First-principles data

Within PBEsol, Pb2ZrTiO6 in Amm2 is found to have a frequency of the lowest Γ-point optical mode (negative values denote imaginary frequencies) of -57.38 cm-1, a direction-averaged optical dielectric constant of 6.675 and a polarization-averaged long-wavelength refractive index of 2.584. As measured, PbZr0.5Ti0.5O3 (alloy, P4mm) has a refractive index of 2.54 (film, ellipsometry at 633 nm). As measured, PbZr0.5Ti0.5O3 (perovskite, P4mm) has an electronic permittivity of 5.64 (film, spectroscopic ellipsometry).
Within PBEsol, body-centered cubic W is found to have a bulk modulus B0 of 327 GPa. In experiments on it, the bulk modulus is 311 GPa (293 K).